{"formula": "orthorhombic ZnAs", "case": "temperature: 300", "xc": "PBEsol", "lattice thermal conductivity along the most conductive direction at 300 K from the Boltzmann transport equation with PBEsol [W/m-K]": 3.19, "average κ_L at 300 K without isotope scattering (PBEsol, phonon BTE) [W/m-K]": 2.87, "proportion of heat-carrying phonon scattering caused by 4-phonon interactions at 300 K (Peierls-Boltzmann equation, DFT-PBEsol) [%]": 10.9, "Λ_50 (PBEsol phonon BTE, 300 K) [nm]": 94.6, "κ_lat (a axis, 300 K, PBEsol BTE) [W/m-K]": 2.45, "PBEsol phonon thermal conductivity in the b direction at 300 K from Boltzmann transport theory [W/m-K]": 2.94, "observed": "thermal conductivity 2 W/(m K) (295 K, total conductivity measured at 2-400 K)"}
{"formula": "CuHgInTe3", "sg": "P2221", "case": "temperature: 300", "xc": "PBEsol", "remark": "without scattering by electrons", "lattice thermal conductivity along the most conductive direction at 300 K from the Boltzmann transport equation with PBEsol [W/m-K]": 1.72, "average κ_L at 300 K without isotope scattering (PBEsol, phonon BTE) [W/m-K]": 1.52, "κ_lat (a axis, 300 K, PBEsol BTE) [W/m-K]": 1.14, "PBEsol phonon thermal conductivity in the b direction at 300 K from Boltzmann transport theory [W/m-K]": 1.70, "PBEsol phonon thermal conductivity in the c direction at 300 K from the Boltzmann transport equation [W/m-K]": 1.72}
{"formula": "Zn2Pt2SnO8", "sg": "Pnnm", "case": "temperature: 300", "xc": "PBEsol", "lattice thermal conductivity along the most conductive direction at 300 K from the Boltzmann transport equation with PBEsol [W/m-K]": 26.29, "average κ_L at 300 K without isotope scattering (PBEsol, phonon BTE) [W/m-K]": 14.02, "proportion of heat-carrying phonon scattering caused by 4-phonon interactions at 300 K (Peierls-Boltzmann equation, DFT-PBEsol) [%]": 9.9, "Λ_50 (PBEsol phonon BTE, 300 K) [nm]": 88.9, "κ_lat (a axis, 300 K, PBEsol BTE) [W/m-K]": 6.19, "PBEsol phonon thermal conductivity in the b direction at 300 K from Boltzmann transport theory [W/m-K]": 8.88}
{"formula": "rocksalt MgS", "sg": "Fm3̄m, no. 225", "case": "temperature: 300, grain: 20", "xc": "PBEsol", "lattice thermal conductivity along the most conductive direction at 300 K from the Boltzmann transport equation with PBEsol [W/m-K]": 17.61, "average κ_L at 300 K without isotope scattering (PBEsol, phonon BTE) [W/m-K]": 18.47, "proportion of heat-carrying phonon scattering caused by 4-phonon interactions at 300 K (Peierls-Boltzmann equation, DFT-PBEsol) [%]": 20.2, "Λ_50 (PBEsol phonon BTE, 300 K) [nm]": 18.6, "κ_lat (a axis, 300 K, PBEsol BTE) [W/m-K]": 17.61, "PBEsol phonon thermal conductivity in the b direction at 300 K from Boltzmann transport theory [W/m-K]": 17.61}
{"formula": "MgRh₂TiO₆", "sg": "R3, no. 146", "case": "temperature: 300", "xc": "PBEsol", "lattice thermal conductivity along the most conductive direction at 300 K from the Boltzmann transport equation with PBEsol [W/m-K]": 17.80, "average κ_L at 300 K without isotope scattering (PBEsol, phonon BTE) [W/m-K]": 14.87, "proportion of heat-carrying phonon scattering caused by 4-phonon interactions at 300 K (Peierls-Boltzmann equation, DFT-PBEsol) [%]": 3.9, "Λ_50 (PBEsol phonon BTE, 300 K) [nm]": 54.7, "κ_lat (a axis, 300 K, PBEsol BTE) [W/m-K]": 13.31, "PBEsol phonon thermal conductivity in the b direction at 300 K from Boltzmann transport theory [W/m-K]": 13.31}
{"formula": "In₄S₃", "sg": "Pnnm, no. 58", "case": "temperature: 300", "xc": "PBEsol", "lattice thermal conductivity along the most conductive direction at 300 K from the Boltzmann transport equation with PBEsol [W/m-K]": 1.12, "average κ_L at 300 K without isotope scattering (PBEsol, phonon BTE) [W/m-K]": 0.78, "proportion of heat-carrying phonon scattering caused by 4-phonon interactions at 300 K (Peierls-Boltzmann equation, DFT-PBEsol) [%]": 17.1, "Λ_50 (PBEsol phonon BTE, 300 K) [nm]": 21.4, "κ_lat (a axis, 300 K, PBEsol BTE) [W/m-K]": 0.57, "PBEsol phonon thermal conductivity in the b direction at 300 K from Boltzmann transport theory [W/m-K]": 0.62}
{"formula": "MgZn₂As₂", "sg": "P3̄m1, no. 164", "case": "temperature: 300", "xc": "PBEsol", "lattice thermal conductivity along the most conductive direction at 300 K from the Boltzmann transport equation with PBEsol [W/m-K]": 2.95, "average κ_L at 300 K without isotope scattering (PBEsol, phonon BTE) [W/m-K]": 2.65, "proportion of heat-carrying phonon scattering caused by 4-phonon interactions at 300 K (Peierls-Boltzmann equation, DFT-PBEsol) [%]": 14.0, "Λ_50 (PBEsol phonon BTE, 300 K) [nm]": 12.6, "κ_lat (a axis, 300 K, PBEsol BTE) [W/m-K]": 2.95, "PBEsol phonon thermal conductivity in the b direction at 300 K from Boltzmann transport theory [W/m-K]": 2.95}
{"formula": "Cs₅SnP₃", "sg": "P2₁/c, no. 14", "case": "temperature: 300", "xc": "PBEsol", "lattice thermal conductivity along the most conductive direction at 300 K from the Boltzmann transport equation with PBEsol [W/m-K]": 0.21, "average κ_L at 300 K without isotope scattering (PBEsol, phonon BTE) [W/m-K]": 0.20, "proportion of heat-carrying phonon scattering caused by 4-phonon interactions at 300 K (Peierls-Boltzmann equation, DFT-PBEsol) [%]": 19.9, "Λ_50 (PBEsol phonon BTE, 300 K) [nm]": 1.4, "κ_lat (a axis, 300 K, PBEsol BTE) [W/m-K]": 0.18, "PBEsol phonon thermal conductivity in the b direction at 300 K from Boltzmann transport theory [W/m-K]": 0.21}
{"formula": "Pb2GeTa4O13", "sg": "P21", "case": "temperature: 300", "xc": "PBEsol", "lattice thermal conductivity along the most conductive direction at 300 K from the Boltzmann transport equation with PBEsol [W/m-K]": 1.22, "average κ_L at 300 K without isotope scattering (PBEsol, phonon BTE) [W/m-K]": 1.16, "proportion of heat-carrying phonon scattering caused by 4-phonon interactions at 300 K (Peierls-Boltzmann equation, DFT-PBEsol) [%]": 16.2, "Λ_50 (PBEsol phonon BTE, 300 K) [nm]": 2.5, "κ_lat (a axis, 300 K, PBEsol BTE) [W/m-K]": 1.21, "PBEsol phonon thermal conductivity in the b direction at 300 K from Boltzmann transport theory [W/m-K]": 1.15}
{"formula": "spinel MgRh₂O₄", "case": "temperature: 300", "xc": "PBEsol", "lattice thermal conductivity along the most conductive direction at 300 K from the Boltzmann transport equation with PBEsol [W/m-K]": 45.56, "average κ_L at 300 K without isotope scattering (PBEsol, phonon BTE) [W/m-K]": 45.79, "proportion of heat-carrying phonon scattering caused by 4-phonon interactions at 300 K (Peierls-Boltzmann equation, DFT-PBEsol) [%]": 3.1, "Λ_50 (PBEsol phonon BTE, 300 K) [nm]": 150.2, "κ_lat (a axis, 300 K, PBEsol BTE) [W/m-K]": 45.56, "PBEsol phonon thermal conductivity in the b direction at 300 K from Boltzmann transport theory [W/m-K]": 45.56}
{"formula": "AuAlTe₂", "sg": "I4̄2d, no. 122", "case": "temperature: 300", "xc": "PBEsol", "lattice thermal conductivity along the most conductive direction at 300 K from the Boltzmann transport equation with PBEsol [W/m-K]": 0.59, "average κ_L at 300 K without isotope scattering (PBEsol, phonon BTE) [W/m-K]": 0.58, "proportion of heat-carrying phonon scattering caused by 4-phonon interactions at 300 K (Peierls-Boltzmann equation, DFT-PBEsol) [%]": 33.0, "Λ_50 (PBEsol phonon BTE, 300 K) [nm]": 23.2, "κ_lat (a axis, 300 K, PBEsol BTE) [W/m-K]": 0.59, "PBEsol phonon thermal conductivity in the b direction at 300 K from Boltzmann transport theory [W/m-K]": 0.59}
{"formula": "cubic BAs", "sg": "F4̄3m, no. 216", "case": "temperature: 300", "xc": "PBEsol", "lattice thermal conductivity along the most conductive direction at 300 K from the Boltzmann transport equation with PBEsol [W/m-K]": 1245.94, "average κ_L at 300 K without isotope scattering (PBEsol, phonon BTE) [W/m-K]": 1431.88, "proportion of heat-carrying phonon scattering caused by 4-phonon interactions at 300 K (Peierls-Boltzmann equation, DFT-PBEsol) [%]": 25.2, "Λ_50 (PBEsol phonon BTE, 300 K) [nm]": 1133.2, "κ_lat (a axis, 300 K, PBEsol BTE) [W/m-K]": 1245.94, "PBEsol phonon thermal conductivity in the b direction at 300 K from Boltzmann transport theory [W/m-K]": 1245.94, "observed": "thermal conductivity 1000 W/(m K)"}
{"formula": "Fe₂Al₂As₂O₉", "sg": "Pbam, no. 55", "case": "temperature: 300", "xc": "PBEsol", "remark": "without scattering by spins", "lattice thermal conductivity along the most conductive direction at 300 K from the Boltzmann transport equation with PBEsol [W/m-K]": 9.85, "average κ_L at 300 K without isotope scattering (PBEsol, phonon BTE) [W/m-K]": 7.74, "κ_lat (a axis, 300 K, PBEsol BTE) [W/m-K]": 5.06, "PBEsol phonon thermal conductivity in the b direction at 300 K from Boltzmann transport theory [W/m-K]": 8.12, "PBEsol phonon thermal conductivity in the c direction at 300 K from the Boltzmann transport equation [W/m-K]": 9.85}
{"formula": "TiGe2O6", "sg": "P42/mnm", "case": "temperature: 300, grain: 20", "xc": "PBEsol", "lattice thermal conductivity along the most conductive direction at 300 K from the Boltzmann transport equation with PBEsol [W/m-K]": 17.98, "average κ_L at 300 K without isotope scattering (PBEsol, phonon BTE) [W/m-K]": 15.49, "proportion of heat-carrying phonon scattering caused by 4-phonon interactions at 300 K (Peierls-Boltzmann equation, DFT-PBEsol) [%]": 4.6, "Λ_50 (PBEsol phonon BTE, 300 K) [nm]": 41.6, "κ_lat (a axis, 300 K, PBEsol BTE) [W/m-K]": 13.74, "PBEsol phonon thermal conductivity in the b direction at 300 K from Boltzmann transport theory [W/m-K]": 13.74}
{"formula": "zincblende GaN", "sg": "F4̄3m, no. 216", "case": "temperature: 300, grain: 20", "xc": "PBEsol", "lattice thermal conductivity along the most conductive direction at 300 K from the Boltzmann transport equation with PBEsol [W/m-K]": 215.56, "average κ_L at 300 K without isotope scattering (PBEsol, phonon BTE) [W/m-K]": 303.99, "proportion of heat-carrying phonon scattering caused by 4-phonon interactions at 300 K (Peierls-Boltzmann equation, DFT-PBEsol) [%]": 6.7, "Λ_50 (PBEsol phonon BTE, 300 K) [nm]": 282.8, "κ_lat (a axis, 300 K, PBEsol BTE) [W/m-K]": 215.56, "PBEsol phonon thermal conductivity in the b direction at 300 K from Boltzmann transport theory [W/m-K]": 215.56, "observed": "GaN (P63mc): thermal conductivity 2 W/(cm K), or 200 W/(m K) (single crystal, 1e+18 carriers per cm³, in the basal plane, 298 K, n-type, laser flash)"}
{"formula": "calcite-type AlBO3", "sg": "R-3c", "case": "temperature: 300", "xc": "PBEsol", "lattice thermal conductivity along the most conductive direction at 300 K from the Boltzmann transport equation with PBEsol [W/m-K]": 41.92, "average κ_L at 300 K without isotope scattering (PBEsol, phonon BTE) [W/m-K]": 41.60, "proportion of heat-carrying phonon scattering caused by 4-phonon interactions at 300 K (Peierls-Boltzmann equation, DFT-PBEsol) [%]": 3.4, "Λ_50 (PBEsol phonon BTE, 300 K) [nm]": 35.4, "κ_lat (a axis, 300 K, PBEsol BTE) [W/m-K]": 41.92, "PBEsol phonon thermal conductivity in the b direction at 300 K from Boltzmann transport theory [W/m-K]": 41.92}
{"formula": "Ca7Pb6La2Ge6Si3O34", "sg": "P-6", "case": "temperature: 300", "xc": "PBEsol", "lattice thermal conductivity along the most conductive direction at 300 K from the Boltzmann transport equation with PBEsol [W/m-K]": 1.05, "average κ_L at 300 K without isotope scattering (PBEsol, phonon BTE) [W/m-K]": 0.94, "proportion of heat-carrying phonon scattering caused by 4-phonon interactions at 300 K (Peierls-Boltzmann equation, DFT-PBEsol) [%]": 11.6, "Λ_50 (PBEsol phonon BTE, 300 K) [nm]": 33.1, "κ_lat (a axis, 300 K, PBEsol BTE) [W/m-K]": 0.88, "PBEsol phonon thermal conductivity in the b direction at 300 K from Boltzmann transport theory [W/m-K]": 0.88}
{"formula": "NaInSn₃Ge₂", "sg": "P2₁2₁2, no. 18", "case": "temperature: 300", "xc": "PBEsol", "lattice thermal conductivity along the most conductive direction at 300 K from the Boltzmann transport equation with PBEsol [W/m-K]": 1.50, "average κ_L at 300 K without isotope scattering (PBEsol, phonon BTE) [W/m-K]": 1.22, "proportion of heat-carrying phonon scattering caused by 4-phonon interactions at 300 K (Peierls-Boltzmann equation, DFT-PBEsol) [%]": 14.1, "Λ_50 (PBEsol phonon BTE, 300 K) [nm]": 67.2, "κ_lat (a axis, 300 K, PBEsol BTE) [W/m-K]": 1.17, "PBEsol phonon thermal conductivity in the b direction at 300 K from Boltzmann transport theory [W/m-K]": 1.50}
{"formula": "TlSe-type TlInTe₂", "case": "temperature: 300", "xc": "PBEsol", "lattice thermal conductivity along the most conductive direction at 300 K from the Boltzmann transport equation with PBEsol [W/m-K]": 0.83, "average κ_L at 300 K without isotope scattering (PBEsol, phonon BTE) [W/m-K]": 0.46, "proportion of heat-carrying phonon scattering caused by 4-phonon interactions at 300 K (Peierls-Boltzmann equation, DFT-PBEsol) [%]": 28.9, "Λ_50 (PBEsol phonon BTE, 300 K) [nm]": 3.5, "κ_lat (a axis, 300 K, PBEsol BTE) [W/m-K]": 0.26, "PBEsol phonon thermal conductivity in the b direction at 300 K from Boltzmann transport theory [W/m-K]": 0.26, "observed": "thermal conductivity 0.5 W/(m K) (TlSe type)"}
{"formula": "ordered Hg₀.₂₅Cd₀.₇₅Se", "sg": "P4̄3m, no. 215", "case": "temperature: 300", "xc": "PBEsol", "remark": "without scattering by electrons", "lattice thermal conductivity along the most conductive direction at 300 K from the Boltzmann transport equation with PBEsol [W/m-K]": 2.05, "average κ_L at 300 K without isotope scattering (PBEsol, phonon BTE) [W/m-K]": 2.06, "κ_lat (a axis, 300 K, PBEsol BTE) [W/m-K]": 2.05, "PBEsol phonon thermal conductivity in the b direction at 300 K from Boltzmann transport theory [W/m-K]": 2.05, "PBEsol phonon thermal conductivity in the c direction at 300 K from the Boltzmann transport equation [W/m-K]": 2.05}
{"formula": "BaMgHgSb2", "sg": "Pnma", "case": "temperature: 300", "xc": "PBEsol", "lattice thermal conductivity along the most conductive direction at 300 K from the Boltzmann transport equation with PBEsol [W/m-K]": 0.67, "average κ_L at 300 K without isotope scattering (PBEsol, phonon BTE) [W/m-K]": 0.45, "proportion of heat-carrying phonon scattering caused by 4-phonon interactions at 300 K (Peierls-Boltzmann equation, DFT-PBEsol) [%]": 16.9, "Λ_50 (PBEsol phonon BTE, 300 K) [nm]": 7.1, "κ_lat (a axis, 300 K, PBEsol BTE) [W/m-K]": 0.29, "PBEsol phonon thermal conductivity in the b direction at 300 K from Boltzmann transport theory [W/m-K]": 0.67}
{"formula": "LiAgIn2Te4", "sg": "I-4", "case": "temperature: 300", "xc": "PBEsol", "lattice thermal conductivity along the most conductive direction at 300 K from the Boltzmann transport equation with PBEsol [W/m-K]": 2.27, "average κ_L at 300 K without isotope scattering (PBEsol, phonon BTE) [W/m-K]": 2.24, "proportion of heat-carrying phonon scattering caused by 4-phonon interactions at 300 K (Peierls-Boltzmann equation, DFT-PBEsol) [%]": 29.1, "Λ_50 (PBEsol phonon BTE, 300 K) [nm]": 97.6, "κ_lat (a axis, 300 K, PBEsol BTE) [W/m-K]": 2.27, "PBEsol phonon thermal conductivity in the b direction at 300 K from Boltzmann transport theory [W/m-K]": 2.27}
{"formula": "Ga₃Rh₅O₁₂", "sg": "R3, no. 146", "case": "temperature: 300", "xc": "PBEsol", "lattice thermal conductivity along the most conductive direction at 300 K from the Boltzmann transport equation with PBEsol [W/m-K]": 24.49, "average κ_L at 300 K without isotope scattering (PBEsol, phonon BTE) [W/m-K]": 24.59, "proportion of heat-carrying phonon scattering caused by 4-phonon interactions at 300 K (Peierls-Boltzmann equation, DFT-PBEsol) [%]": 3.5, "Λ_50 (PBEsol phonon BTE, 300 K) [nm]": 130.6, "κ_lat (a axis, 300 K, PBEsol BTE) [W/m-K]": 24.49, "PBEsol phonon thermal conductivity in the b direction at 300 K from Boltzmann transport theory [W/m-K]": 24.49}